First-principles data

Crystal & Space group & System & Method & Remark & Result & experimental value \\
\hline
MgBe2As2 & P-3m1 & - & r2SCAN & - & mean on site force constant (Mg) 58 N/m; mean on site force constant (Be) 93 N/m; mean on site force constant (As) 152 N/m & - \\
Cu1 Pb1 Sm1 & P6$_{3}$mc, #186 & - & HSE06 & - & undoped Seebeck coefficient (a, 300 K) -12 μV/K; undoped Seebeck coefficient (a, 600 K) -20 μV/K; undoped Seebeck coefficient (a, 900 K) -24 μV/K; undoped Seebeck coefficient (c, 300 K) -17 μV/K; undoped Seebeck coefficient (c, 600 K) -32 μV/K; undoped Seebeck coefficient (c, 900 K) -42 μV/K & - \\
La3YZr4O14 & R-3m & electrons & r2SCAN+SOC & - & Seebeck coefficient at 900 K (doping 1e+18 per cm³) -636 μV/K; Seebeck coefficient at 900 K (doping 1e+19 per cm³) -439 μV/K; Seebeck coefficient at 900 K (doping 1e+20 per cm³) -246 μV/K; Seebeck coefficient at 900 K (doping 1e+21 per cm³) -81 μV/K & - \\
Fe1 H8 Mg2 Na2 & Pbam, #55 & - & r2SCAN & - & nearest neighbours (Fe–H) 1.57 Å; nearest neighbours (Mg–H) 1.91 Å; nearest neighbours (Na–H) 2.31 Å & - \\
Ba1 I2 & P$\bar{6}$2m, #189 & electrons & HSE06+SOC & - & highest power factor over relaxation time (300 K) 3.0 ×10¹⁰ W/(m K² s); highest power factor over relaxation time (600 K) 8.1 ×10¹⁰ W/(m K² s); highest power factor over relaxation time (900 K) 14 ×10¹⁰ W/(m K² s) & - \\
Al5 P3 S3 & Pmm2, #25 & electrons & r2SCAN+SOC & - & Seebeck coefficient at 600 K (doping 1e+18 per cm³) -558 μV/K; Seebeck coefficient at 600 K (doping 1e+19 per cm³) -362 μV/K; Seebeck coefficient at 600 K (doping 1e+20 per cm³) -184 μV/K; Seebeck coefficient at 600 K (doping 1e+21 per cm³) -58 μV/K & - \\
S3 Se1 Sr4 & C2/m, #12 & - & r2SCAN+rVV10 & - & rms displacement along one axis at 298 K (Sr) 0.091 Å; rms displacement along one axis at 298 K (Se) 0.091 Å; rms displacement along one axis at 298 K (S) 0.093 Å & - \\
CuZnPdO4 & Imma & at 300 K & r2SCAN & - & lattice thermal conductivity within one 100 nm grain (a) 10 W/(m K); lattice thermal conductivity within one 100 nm grain (b) 15 W/(m K); lattice thermal conductivity within one 100 nm grain (c) 7.4 W/(m K) & - \\
Sb2 Se3 & Fdd2, #43 & - & r2SCAN+rVV10 & - & energy of formation -0.2 eV/atom & Sb2 Se3 (Pnma): formation enthalpy = -128 kJ/mol (at 298.15 K, by direct synthesis calorimetry) \\
C16H12Cl2CoN8 & P-1 & - & r2SCAN+rVV10 and HSE06 & - & electronic permittivity 2.84; ionic permittivity 0.79; refractive index 1.69; birefringence 0.117; reflectance below the gap 0.065; electronic polarisability 39.0 Å³ per formula unit & - \\
Hf1 O6 Si2 & C2/c, #15 & holes & r2SCAN+SOC & - & highest power factor over relaxation time (300 K) 12 ×10¹⁰ W/(m K² s); highest power factor over relaxation time (600 K) 21 ×10¹⁰ W/(m K² s); highest power factor over relaxation time (900 K) 24 ×10¹⁰ W/(m K² s) & - \\
Y3IrO7 & P21/m & - & r2SCAN & has imaginary modes; without LO-TO splitting & top optical phonon 774 cm-1 & - \\